First-principles data

Ba5Nb4O15 [P-3m1] / BLYP / electronic dielectric constant 4.84
B1 CaO / r2SCANh / electronic dielectric constant 3.37 [expt.: electronic permittivity = 3.4 (rock salt)]
rock-salt AgBr [Fm-3m] / r2SCANh / electronic dielectric constant 4.85 [expt.: electronic permittivity = 4.62 (298 K)]
BaLa2ZnO5 [I4/mcm] / r2SCAN0 / electronic dielectric constant 3.98
double perovskite Sr2InNbO6 [P21/c] / PBE0 / electronic dielectric constant 4.08
LiMgVO4 [Cmcm] / revPBE+D3 / electronic dielectric constant 3.59
BiSbTeSe2 [R3m] / PBE / electronic dielectric constant 19.7 [expt.: BiSbTeSe2 (alloy, R-3m): electronic permittivity = 35 (in the basal plane, infrared reflectance and interference fringes)]
KVO3 [Pbcm] / r2SCANh / electronic dielectric constant 3.03
Ca2MgSi2O7 [P-421m] / r2SCAN0 / electronic dielectric constant 2.58
beta-CdP2 [P43212] / PBE+D3 / electronic dielectric constant 9.90 [expt.: CdP2 (tetragonal): electronic permittivity = 7.7 (single crystal, along c, 300 K, infrared reflectivity oscillator fit)]
GdScO3 [Pnma] / BLYP / electronic dielectric constant 4.90
SrGa2S4 [Fddd], geometry optimized with r2SCAN / r2SCAN with independent particles and HSE06's gap / electronic dielectric constant 4.84
orthoferrite YFeO3 / BLYP / electronic dielectric constant 11.8
orthorhombic CuGeO3 / HSE06 / electronic dielectric constant 3.17 [expt.: electronic permittivity = 3.5 (along x)]
siderite (FeCO3), crystal structure from r2SCAN with D4 dispersion / HSE06 (remark: on the structure from r²SCAN+D4) / electronic dielectric constant 3.24
NaCl-type BaO, crystal structure from r2SCAN with D4 dispersion / r²SCAN / electronic dielectric constant 3.88 [expt.: electronic permittivity = 4 (square of refractive index)]
MgAl2O4 spinel [Fd-3m] / r²SCAN / electronic dielectric constant 2.88 [expt.: electronic permittivity = 3 (from n squared)]
aragonite CaCO3 [Pnma] / PBE0 / electronic dielectric constant 2.64 [expt.: CaCO3 (calcite, R-3c): electronic permittivity = 2.683 (in the basal plane, extrapolated from visible refractive index, refractive index dispersion)]
sillenite Bi12GeO20, geometry optimized with r2SCAN / r2SCAN with independent particles and G0W0's gap / electronic dielectric constant 5.28
chalcopyrite AgGaS2 [I-42d] / HSEsol / electronic dielectric constant 5.93 [expt.: electronic permittivity = 5.7 (optical reflectivity)]
sylvite (KCl), using the r2SCAN-rVV10 relaxed structure / r²SCAN / electronic dielectric constant 2.28 [expt.: electronic permittivity = 2.17]
diamond cubic Si, geometry optimized with r2SCAN / r2SCAN with independent particles and HSE06's gap / electronic dielectric constant 10.7 [expt.: electronic permittivity = 11.6 (single crystal, n squared in transparent region below 1.1 eV)]
CdSnP2 chalcopyrite / HSE06+D3 / electronic dielectric constant 9.47 [expt.: electronic permittivity = 10 (chalcopyrite)]
wurtzite AlN [P63mc] / HSEsol / electronic dielectric constant 4.15 [expt.: electronic permittivity = 4.6]
BaEr2ZnO5 [Pnma] / PBE+D3 / electronic dielectric constant 4.53
Ag6Mo10O33 [P-1], crystal structure from r2SCAN with D4 dispersion / r²SCAN / electronic dielectric constant 5.10
LiH [Fm-3m] / r2SCAN0 / electronic dielectric constant 3.67 [expt.: electronic permittivity = 3.6 (NaCl type, infrared reflectivity oscillator fit)]
NiWO4 [P2/c] / B3LYP / electronic dielectric constant 5.01
rock-salt SrSe [Fm-3m] / revPBE+D3 / electronic dielectric constant 5.18 [expt.: electronic permittivity = 4.33 (rock salt (B1))]
bismuthinite (Bi2S3) [Pnma] / r2SCANh / electronic dielectric constant 10.2 [expt.: electronic permittivity = 10.9 (orthorhombic)]
TbPO4 [I41/amd] / revPBE / electronic dielectric constant 3.26
Nd2Ti2O7 [P21] / r2SCAN0 / electronic dielectric constant 4.47